We ran HSEsol, of the electrons alone, at long wavelengths on AlZnPSe (#160) and found that its birefringence Δn is 0.029 and its refr. index is 2.592.
When AgBiW2O8 (C2/m) is calculated with r2SCANh, of the electrons alone, at long wavelengths, the birefringence Δn is 0.090 and the refr. index is 2.210.
When CsLuCdTe3 (Cmcm) is calculated with HSE06, of the electrons alone, at long wavelengths, the birefringence Δn is 0.411 and the refr. index is 2.383.
Experiment gives NdFeO3 (Pnma) a size of the birefringence of 0.08 (single crystal, at 0-2.0 THz, between a and c axes, negligible temperature dependence, THz time-domain spectroscopy). We ran HSE06, on the structure from r2SCAN+U, of the electrons alone, at long wavelengths on neodymium orthoferrite (NdFeO3) and found that its birefringence Δn is 0.027 and its refr. index is 2.266.
When V2CoMg2O8 (#64) is calculated with HSE06, on the structure from r2SCAN+U, of the electrons alone, at long wavelengths, the birefringence Δn is 0.098 and the refr. index is 1.966.
Measurements on MgWO4 (P2/c) find a refractive index of 1.988 (at 633 nm, least principal value, prism coupler). We ran HSE06, of the electrons alone, at long wavelengths on wolframite-type magnesium tungstate (#13) and found that its birefringence Δn is 0.181 and its refr. index is 1.972.
We ran PBEsol+U, on the structure from r2SCAN+U, of the electrons alone, at long wavelengths on Pr2CuFeO6 (P21/c) and found that its birefringence Δn is 0.247 and its refr. index is 4.646.
When Zr2BaO5 (#62) is calculated with r2SCANh, of the electrons alone, at long wavelengths, the birefringence Δn is 0.011 and the refr. index is 1.951.
Measurements on Nb2O5 (B, C2/c) find a refractive index of 2.64 (at 632.8 nm). When R-niobium pentoxide is calculated with r2SCANh, of the electrons alone, at long wavelengths, the birefringence Δn is 0.075 and the refr. index is 2.107.
As measured, Fe2TiO5 (Cmcm) has a refractive index of 2.39 (pseudobrookite, at 589 nm). We ran HSE06, on the structure from r2SCAN+U, of the electrons alone, at long wavelengths on ferric titanate (Fe2TiO5) (#63) and found that its birefringence Δn is 0.046 and its refr. index is 2.276.
We ran r2SCAN, of the electrons alone, at long wavelengths on scheelite hafnium germanate and found that its birefringence Δn is 0.058 and its refr. index is 2.083.